Simulation summary

PBEsol predicts that GaCu₂Zr (Fm-3m) (under uniaxial strain of -0.75% in the [111] direction) (remark: without LO-TO splitting) has a highest Γ-point phonon frequency of 216 cm-1.
HSE06 gives Ti2ZnIn (P4/mmm) (remark: without LO-TO splitting) a highest Γ-point phonon frequency of 279 cm-1.
HSE06+D3(BJ) predicts that tin disulfide (R-3m) ((0001)-plane biaxial strain: -1.6%) (remark: without LO-TO splitting) has a highest Γ-point phonon frequency of 389 cm-1. Experimentally, unstrained SnS2 (P-3m1) has a highest zone-centre phonon of 339 cm⁻¹ (single crystal, room-temperature far-infrared reflectivity).
PBEsol gives LuAg₃Br₆ (R3) (remark: without LO-TO splitting) a highest Γ-point phonon frequency of 171 cm-1.
SOGGA11 gives CuAuRb₂Se₂ (C2/m) (remark: without LO-TO splitting) a highest Γ-point phonon frequency of 290 cm-1.
PET-MAD-S 1.6 (machine-learned potential) predicts that InMoTaC (P-6m2) (remark: without LO-TO splitting) has a highest Γ-point phonon frequency of 630 cm-1.
PBEsol predicts that Ge3C (R-3m) (+2.4% biaxial strain in the (0001) plane, other dimensions held) (remark: without LO-TO splitting) has a highest Γ-point phonon frequency of 615 cm-1.
PBEsol gives Bi₃Ga₄As (R3m) (remark: without LO-TO splitting) a highest Γ-point phonon frequency of 232 cm-1.